Au3Zn (Cmce): calculated and measured properties

### Volume
| source | value | notes |
|---|---|---|
| r2SCAN+rVV10 | 16.34 Å³/atom | calculated |
| DFT (r2SCAN) | 16.62 Å³/atom | calculated |
| DFT-PBE | 17.11 Å³/atom | calculated |
| expt. | 16.26 Å³/atom | diffraction |